Calculated properties

Compound  Symmetry  System  Method  Result  experiment
Zn$_{11}$HfMg  P-1, No. 2  zinc-site cadmium (site 5 of 7), substituted fraction x = 1/22  r2SCAN  lattice constant a 5.355 Å; lattice constant b 6.618 Å; lattice constant c 6.716 Å; mean distance from the doped site to its 12 nearest neighbours 2.880 Å; change in volume per atom 2.812 %  -
CuPd$_2$Pt$_6$  P-6m2, No. 187  platinum-site gallium (next to 3 Cu and 9 Pt), 16.7% Ga doping  r2SCAN  lattice constant a 2.746 Å; lattice constant c 20.56 Å; mean distance from the doped site to its 12 nearest neighbours 2.656 Å; change in volume per atom -0.708 %  -
Al$_2$CuIr  Cmme, No. 67  -  r2SCAN  lattice constant a 5.070 Å; lattice constant b 8.058 Å; lattice constant c 5.204 Å; density 9.676 g/cm³; mean distance to the nearest neighbour 2.543 Å; shortest distance between two atoms 2.535 Å  a = 5.065 Å (X-ray powder diffraction, on the paper's own axes)
L12 TiAl3  Pm-3m  -  r2SCAN  lattice constant a 3.954 Å; density 3.461 g/cm³; mean distance to the nearest neighbour 2.796 Å; shortest distance between two atoms 2.796 Å  a = 3.972 Å (metastable L1_2, AuCu3 type, made by splat cooling); TiAl3 (I4/mmm): density = 3.4 g/cm³